{"formula": "HfMoN6Zr4", "sg": "C2/m, #12", "xc": "HSE06", "N(E) within ~0.4 eV of E_F [states/eV per atom]": 0.225}
{"formula": "As3O10Sn2", "sg": "Cm, #8", "case": "lattice fixed to that of Sn2P3O10", "xc": "PBEsol", "N(E) within ~0.4 eV of E_F [states/eV per atom]": 0.171}
{"formula": "PtSSe", "sg": "R-3m, #166", "case": "R-3m configuration, 38% heteroatomic pairs", "xc": "GFN1-xTB (tight binding)", "N(E) within ~0.4 eV of E_F [states/eV per atom]": 0.199}
{"formula": "AsBa2BiCu2", "sg": "P-6m2, #187", "case": "1.5 GPa", "xc": "PBEsol", "N(E) within ~0.4 eV of E_F [states/eV per atom]": 0.237}
{"formula": "Co3Pu", "sg": "R-3m, #166", "case": "+1.5% (0001) biaxial strain, out-of-plane dimension fixed", "xc": "r2SCAN", "N(E) within ~0.4 eV of E_F [states/eV per atom]": 1.676, "spin polarization near the Fermi level [%]": -5.11, "maximum atom-resolved spin moment [Bohr magnetons]": 4.428}
{"formula": "parkerite-type Bi2Pd3Se2", "case": "+0.75% strain applied along the [001] axis", "xc": "vdW-DF", "N(E) within ~0.4 eV of E_F [states/eV per atom]": 0.384, "strain energy per atom [meV atom⁻¹]": 0.212, "σ_uniaxial (tensile > 0) [GPa]": 0.364}
{"formula": "In2BiSe", "sg": "Fd-3m", "xc": "rev-vdW-DF2", "N(E) within ~0.4 eV of E_F [states/eV per atom]": 0.492}
{"formula": "Co2B (dicobalt boride)", "sg": "Pnma, #62", "xc": "r2SCAN", "N(E) within ~0.4 eV of E_F [states/eV per atom]": 0.814, "spin polarization near the Fermi level [%]": -47.56, "maximum atom-resolved spin moment [Bohr magnetons]": 1.398, "energy relative to the I4/mcm phase [meV atom⁻¹]": 94.28, "experimental value": "Co2B (tetragonal I4/mcm): ordered moment 0.76 μB (for Co, magnetization)"}
{"formula": "AlSnV6", "sg": "P-3, #147", "xc": "HSE06", "N(E) within ~0.4 eV of E_F [states/eV per atom]": 0.867}
{"formula": "NiGe2", "sg": "Cmce", "case": "+2.25% shear strain between [100] and [010]", "xc": "rSCAN", "N(E) within ~0.4 eV of E_F [states/eV per atom]": 0.354}
{"formula": "Au9MnNb2", "sg": "P4/mmm, #123", "xc": "r2SCAN", "N(E) within ~0.4 eV of E_F [states/eV per atom]": 0.711, "spin polarization near the Fermi level [%]": -5.70, "maximum atom-resolved spin moment [Bohr magnetons]": 4.354}
{"formula": "C8H7Cl4N2O2", "sg": "P2_1/m, #11", "xc": "LDA", "N(E) within ~0.4 eV of E_F [states/eV per atom]": 0.046}
{"formula": "Cu2Ni3Pt", "sg": "P-3m1, #164", "xc": "PBEsol", "N(E) within ~0.4 eV of E_F [states/eV per atom]": 1.248, "spin polarization near the Fermi level [%]": -34.41, "modulus of rigidity (Hill average) [GPa]": 85.33, "polycrystalline Young's modulus (Hill) [GPa]": 225.7, "C11 [GPa]": 354.9, "C12 [GPa]": 145.2}
{"formula": "Al3AsB4N6", "sg": "R3m, #160", "xc": "r2SCAN", "N(E) within ~0.4 eV of E_F [states/eV per atom]": 0.051}
{"formula": "Sb3AsSe3", "sg": "R-3m", "case": "on the lattice of Sb3AsTe3", "xc": "SCAN+rVV10", "N(E) within ~0.4 eV of E_F [states/eV per atom]": 0.155}
{"formula": "Ag2AlTe4Zn", "sg": "C2, #5", "xc": "LDA", "N(E) within ~0.4 eV of E_F [states/eV per atom]": 0.515}
{"formula": "Fe8MnNi3", "sg": "Pmmm, #47", "xc": "PBEsol", "N(E) within ~0.4 eV of E_F [states/eV per atom]": 1.106, "spin polarization near the Fermi level [%]": -31.80, "maximum atom-resolved spin moment [Bohr magnetons]": 2.922}
{"formula": "LaFe4Al8", "sg": "I4/mmm", "case": "-2.25% biaxial strain in the (001) plane, other dimensions held", "xc": "r2SCAN+rVV10", "N(E) within ~0.4 eV of E_F [states/eV per atom]": 0.499, "spin polarization near the Fermi level [%]": -41.84, "maximum atom-resolved spin moment [Bohr magnetons]": 1.911}
{"formula": "La2NiSn", "sg": "Pnma", "xc": "HSE12", "N(E) within ~0.4 eV of E_F [states/eV per atom]": 0.444}
{"formula": "FO4PW", "sg": "C2/c, #15", "xc": "r2SCAN", "N(E) within ~0.4 eV of E_F [states/eV per atom]": 0.676}
{"formula": "Co8SiSn3Ti4", "sg": "R-3m, #166", "xc": "PBEsol", "N(E) within ~0.4 eV of E_F [states/eV per atom]": 0.597, "maximum atom-resolved spin moment [Bohr magnetons]": 1.032}
{"formula": "Bi3Pd8SbSr4", "sg": "Fmm2, #42", "case": "under biaxial strain of -3% in the (010) plane", "xc": "r2SCAN-L", "N(E) within ~0.4 eV of E_F [states/eV per atom]": 0.469}
{"formula": "Ni9Al2Si", "sg": "P4/mmm", "case": "at 3 GPa", "xc": "PBEsol", "N(E) within ~0.4 eV of E_F [states/eV per atom]": 0.958}
{"formula": "C10H4Bi2S2", "sg": "P2_1/c, #14", "case": "under biaxial strain of +2% in the (001) plane", "xc": "rVV10", "N(E) within ~0.4 eV of E_F [states/eV per atom]": 0.114, "strain energy per atom [meV atom⁻¹]": 2.044, "average in-plane normal stress (+ tensile, − compressive) [GPa]": 1.116}